Calculated properties

Q: What does HSE06@PBE give for GeSiN2O (Cc)?
A: The theoretical band gap is 5.4 eV.

Task: estimate the DFT (PBE) result for YGa3N4 (Pmmm) (remark: doubtful).
Answer: density of states within about 0.2 eV of the Fermi level 0.059 states/eV per atom

Task: estimate the MACE-MPA-0 (machine-learned potential) result for orthorhombic HfZr2Ni3Al3 (Amm2) ((001) biaxial strain, ε = +3%).
Answer: energy relative to the unstrained cell 17.07 meV/atom and mean in-plane stress, positive in tension 5.405 GPa

Task: estimate the DFT (PBE) result for orthorhombic niobium monophosphide (NbP) (Pnma).
Answer: density of states within about 0.2 eV of the Fermi level 0.388 states/eV per atom

Task: estimate the DFT (PBE) result for orthorhombic AgCuCoSn (Pmm2).
Answer: volume 16 Å³/atom

Q: What does vdW-DF-C09 give for rhombohedral InSb3S6 (R3m)?
A: The volume is 23 Å³/atom.

Task: estimate the SevenNet-0 (machine-learned potential) result for CoRuTa4 (P4/mmm).
Answer: shear modulus (Hill average) 14.81 GPa, Young's modulus (Hill average) 43.22 GPa, elastic constant C11 195.3 GPa, elastic constant C12 166.8 GPa, elastic constant C13 157.4 GPa and elastic constant C33 239.0 GPa

Task: estimate the revPBE result for Rb2N2O3S3 (Pm) (remark: doubtful).
Answer: electron effective mass 1.43 m_e

Q: What does DFT (PBEsol) give for orthorhombic ordered Sn0.75Si0.25O2 (Immm)?
A: The hole mass (harmonic mean over directions) is 1.379 m_e, the shear modulus (Hill average) is 90.26 GPa and the Young's modulus (Hill average) is 236.1 GPa.

Task: estimate the DFT (PBE) result for rhombohedral PdNi (R-3m).
Answer: magnetic moment 0.5 μB/atom

Q: What does DFT (PBEsol) give for tetragonal ordered In0.75Ga0.25S (I422)?
A: The volume is 23 Å³/atom.

Task: estimate the DFT (r2SCAN) result for rhombohedral VNbSiN (R3m) (under 6 GPa).
Answer: lattice constant a 2.941 Å, lattice constant c 19.49 Å, density 6.346 g/cm³, mean distance to the nearest neighbour 2.179 Å, shortest distance from V to its first shell of neighbours 1.962 Å and longest distance from V to its first shell of neighbours 1.962 Å

Task: estimate the r2SCAN+rVV10 result for monoclinic SnSSe (Cm).
Answer: theoretical band gap 1.0 eV
When SnSSe (alloy, P-3m1) is measured, the band gap is 1.59 eV (nanostructure, diffuse reflectance).

Task: estimate the MS2 result for monoclinic SnGeSi4O12 (C2) ((001) biaxial strain, ε∥ = -2.4%, ε⊥ = 0) (remark: doubtful: it includes the strain energy of another functional's geometry).
Answer: energy relative to the unstrained cell 4.290 meV/atom

Task: estimate the r2SCAN+rVV10 result for orthorhombic ordered Hf0.5Zr0.5NbN2 (Pmm2) ((001) biaxial strain, ε = +1%).
Answer: density of states within about 0.2 eV of the Fermi level 0.418 states/eV per atom

Q: What does DFT (PBE) give for monoclinic Au2Ni3Sn2 (Cm) (-2.4% axial strain in the [010] direction)?
A: The longest distance from Ni to its first shell of neighbours is 2.790 Å and the mean transverse strain is 1.020 %.

Task: estimate the DFT (r2SCAN) result for orthorhombic ordered Hf0.25Zr0.75O2 (Cmmm).
Answer: hole mass (harmonic mean over directions) 1.941 m_e

Q: What does DFT (PBEsol) give for orthorhombic ZrVSi2 (Immm) (at the lattice parameters of TiVSi2)?
A: The theoretical band gap is 0.0 eV.

Task: estimate the DFT (PBE) result for Mg2SrSn2S5 (I4/mmm) (remark: doubtful: the gap is so narrow that the bands may be inverted).
Answer: electron effective mass 0.10 m_e

Task: estimate the GFN1-xTB (tight binding) result for trigonal ordered WZrSe3.5Te0.5 (P3m1) (remark: doubtful: it relaxed to a cell whose proportions differ from the given one's by over 8%).
Answer: density of states within about 0.4 eV of the Fermi level 0.372 states/eV per atom

Q: What does DFT (PBEsol) give for GaY2BN4 (Pm)?
A: The theoretical band gap is 1.7 eV.

Task: estimate the DFT (PBE) result for tetragonal Ba2HfO4 (I4/mmm).
Answer: density 7.169 g/cm³, mean distance to the nearest neighbour 2.272 Å, lattice constant a 4.193 Å, lattice constant c 13.62 Å and mean distance from the Hf site to its 6 nearest neighbours 2.102 Å

Q: What does LAK give for monoclinic VCo2NiSi2 (P2_1/m) (+1% axial strain in the [001] direction)?
A: The density of states within about 0.4 eV of the Fermi level is 0.749 states/eV per atom.

Q: What does r2SCAN+SOC give for monoclinic Pt3NiGeSi3 (Pm) (under 5 GPa)?
A: The density of states within about 0.2 eV of the Fermi level is 0.254 states/eV per atom.